Task: estimate the PBEsol result for LiAg (Cmcm, orthorhombic).
Answer: volume 16.0 Å³/atom
Measurements on LiAg (Pm-3m) find a volume of 15.90 Å³/atom (diffraction).

Q: What does LDA give for In2SeS (P-6m2)?
A: The theoretical band gap is 0.22 eV.

Q: What does PBE give for fluorite-type MgF2 (Fm-3m, cubic)?
A: The ε(0) is 11.1.
As measured, MgF2 (phase not stated) has a static permittivity of 5.5 (radar frequency).

Task: estimate the PBEsol result for AlAsO4 (I-4) (remark: without LO-TO splitting).
Answer: ω_max(Γ) 949 cm^-1